DFT results

Q: What does DFT (LDA) give for I on the Se site (I_Se) (site 4 of 7) in W₃NbSe₇Te (P3m1) (1 in 21) (remark: doubtful: it includes the strain energy of another functional's geometry)?
A: The substitution energy E_sub is -0.21 eV.

Q: What does r²SCAN+D3(BJ) give for the (101) facet of AuPtCa₄ (P4/mmm) (16.2 Å film)?
A: The vacuum work function is 2.68 eV.

Task: estimate the DFT-r2SCAN result for the (010) facet of Ag₄AuPd (C2/m) (8.1 Å film).
Answer: mean NN distance 2.821 Å, extent of the slab's atomic coordinates along the surface normal 6.105 Å and minimum interatomic distance 2.809 Å

Task: estimate the DFT-HSE06 result for Mn on the Ti site (Mn_Ti) (site 2 of 2) in Ti₃La₄O₁₂ (R3̄) (1 in 6) (remark: doubtful: it includes the strain energy of another functional's geometry).
Answer: substitution energy E_sub 4.92 eV

Task: estimate the DFT-PBEsol result for a (0001) film of Cu2Sn3 (about 13 Å thick, with Al for the outermost Sn) (remark: doubtful).
Answer: electronic density of states near the Fermi level (within about 0.2 eV) 0.520 states/eV per atom

Task: estimate the DFT-r2SCAN result for ScRh3 (Pm-3m).
Answer: V/N 14.8 Å³ per atom
Measurements on it find a volume of 14.93 Å³/atom (diffraction).

Task: estimate the AK13 result for a neutral Hg-on-Cd antisite (next to 4 Te) in Cd2HgSeTe2 (P3m1) (36-atom cell).
Answer: calculated largest energy gap near the Fermi level 0.672 eV and calculated occupied-unoccupied gap 0.672 eV

Task: estimate the MGGAC result for the (100) facet of ZnAuNi₂ (I4̄m2) (5.6 Å film).
Answer: vacuum work function 4.87 eV

Task: estimate the DFT-r2SCAN result for Ag₃K₃Sb₂ (R3̄m).
Answer: length of lattice vector a 6.147 Å and c-axis lattice parameter 22.80 Å

Q: What does r²SCAN+SOC give for In substituting for Al in Sr2PdZnAl6 (R-3) (1 in 24) (remark: doubtful: it includes the strain energy of another functional's geometry)?
A: The substitution energy E_sub is 0.22 eV.

Task: estimate the DFT-HSE06 result for Se on the O site (Se_O) in LiRbO (Pnma) (1 in 8).
Answer: calculated largest energy gap near the Fermi level 3.377 eV and calculated occupied-unoccupied gap 3.377 eV

Task: estimate the r²SCAN+SOC result for the (101) facet of Ga₄InIr₅ (P4/mmm) (11.8 Å film).
Answer: vacuum work function 4.28 eV